Calculated properties

[HSEsol] rhombohedral SnCaO3 [R-3]: calculated max. energy gap near E_F = 4.921 eV, calculated HOMO-LUMO gap = 4.921 eV [experiment: band gap = 4.4 eV (powder, optical absorption)]